First-principles data

Ni2MnMgC (P4/mmm, No. 123) by r2SCAN meta-GGA => largest sphere-integrated spin magnetic moment 2.62 μ_B
CrLaGe3 (P63/mmc, No. 194) by r2SCAN meta-GGA => largest sphere-integrated spin magnetic moment 2.79 μ_B, E(best non-AM order) − E(best AM order) -81 meV per magnetic atom [measured: ordered moment = 1.22 μB (hexagonal BaNiO3-type, for Cr, neutron diffraction)]
Ga3Co2Sc (Cmcm, No. 63) by r2SCAN meta-GGA => largest sphere-integrated spin magnetic moment 0.67 μ_B
TaMnGa (Imma) by r2SCAN meta-GGA => largest sphere-integrated spin magnetic moment 3.06 μ_B, E(best non-AM order) − E(best AM order) -28 meV per magnetic atom
Sn2Co2Ca (C2/m, No. 12) by r2SCAN meta-GGA => largest sphere-integrated spin magnetic moment 1.62 μ_B
V2MoPd9 (P4/mmm) by r2SCAN meta-GGA => largest sphere-integrated spin magnetic moment 1.92 μ_B
Mg9CuO10 (C2/m, No. 12) by r2SCAN meta-GGA => largest sphere-integrated spin magnetic moment 0.68 μ_B
FeCoSi2 (Cm) by r2SCAN meta-GGA => largest sphere-integrated spin magnetic moment 0.59 μ_B
cubic Mn3B7O13Cl boracite by r2SCAN+U => largest sphere-integrated spin magnetic moment 4.21 μ_B, splitting between spin-up and spin-down bands averaged over the top 1 eV of filled states 0.002 eV, average spin splitting within 1 eV above the conduction band minimum 0.00 eV, E(best non-AM order) − E(best AM order) 1.6 meV per magnetic atom
Pt6IrMn (C2/m, No. 12) by r2SCAN meta-GGA => largest sphere-integrated spin magnetic moment 4.01 μ_B
Pd3MnLa2P4 (P-4m2, No. 115) by r2SCAN meta-GGA => largest sphere-integrated spin magnetic moment 3.75 μ_B
Ti5Sb3 (Pnma) by r2SCAN meta-GGA => largest sphere-integrated spin magnetic moment 0.48 μ_B, E(best non-AM order) − E(best AM order) -2.1 meV per magnetic atom
Sr3Ce2ThBi6 (C2/m) by r2SCAN+rVV10 => largest sphere-integrated spin magnetic moment 0.71 μ_B
MoMnRh6 (P4/mmm) by r2SCAN meta-GGA => largest sphere-integrated spin magnetic moment 3.87 μ_B
DMACuCl3 (C2/c, No. 15) by r2SCAN+rVV10 => largest sphere-integrated spin magnetic moment 0.58 μ_B, E(best non-AM order) − E(best AM order) -1.8 meV per magnetic atom
NpTlNa2S4 (P2/m, No. 10) by r2SCAN meta-GGA => largest sphere-integrated spin magnetic moment 2.67 μ_B